DFT results

## tetragonal CuInTe$_{2}$ [#122]
revPBE results
bulk modulus: 38 GPa
observed: bulk modulus 45.4 GPa

## monoclinic Cu$_{6}$Sn$_{5}$
r2SCAN results
bulk modulus: 94 GPa
observed: bulk modulus 84.4 GPa (ultrasonic pulse-echo)

## CdCr$_{2}$Se$_{4}$ spinel
r2SCAN results
bulk modulus: 74 GPa
observed: bulk modulus 81 GPa (powder, 300 K, synchrotron XRD in helium)

## B1 KI
LDA results
bulk modulus: 16 GPa
observed: bulk modulus 12.2 GPa

## rhombohedral KAl$_{3}$(SO$_{4}$)$_{2}$(OH)$_{6}$ [#166]
BLYP results
bulk modulus: 46 GPa

## MnP-type NiSi [#62]
r²SCAN+D4 results
bulk modulus: 185 GPa
observed: bulk modulus 165 GPa (powder, 300 K, synchrotron X-ray diffraction in a diamond anvil cell)

## hcp Ru [#194]
r²SCAN+D4 results
bulk modulus: 346 GPa
observed: bulk modulus 319.1 GPa (hcp, powder, 300 K, XRD compression curve to 151 GPa)

## sinoite (Si$_{2}$ON$_{2}$)
PBE results
bulk modulus: 131 GPa

## calcite-type FeCO$_{3}$
r²SCAN+U, under hydrostatic pressure results
bulk modulus: 119 GPa
observed: bulk modulus 123.7 GPa (siderite)

## pyrochlore Yb$_{2}$Ti$_{2}$O$_{7}$
r²SCAN+rVV10 results
bulk modulus: 208 GPa
observed: bulk modulus 219 GPa (high-pressure X-ray diffraction)

## ZnGa$_{2}$O$_{4}$ spinel
AM05 results
bulk modulus: 182 GPa
observed: bulk modulus 233 GPa (spinel)

## geikielite (MgTiO$_{3}$)
optB86b-vdW, under hydrostatic pressure results
bulk modulus: 168 GPa
observed: bulk modulus 161 GPa (single crystal, high-pressure single-crystal X-ray diffraction)

## cubic Laves phase ZrFe$_{2}$
r2SCAN results
bulk modulus: 133 GPa
observed: bulk modulus 148.2 GPa (C15 Laves, polycrystal, corrected for porosity, ultrasonic pulse-echo)

## GdFeO3 (gadolinium ferrite) [Pnma, #62]
r2SCAN results
bulk modulus: 190 GPa
observed: bulk modulus 182 GPa (GdFeO3-type perovskite, isothermal, from high-pressure compression)

## orthorhombic MgCr$_{2}$O$_{4}$ [#63]
LDA results
bulk modulus: 220 GPa
observed: bulk modulus 185.4 GPa (with its pressure derivative fixed at 4, by x-ray diffraction under pressure)

## cubic ZrW$_{2}$O$_{8}$ [#198]
HSE06 results
bulk modulus: 100 GPa
observed: bulk modulus 72.5 GPa (cubic)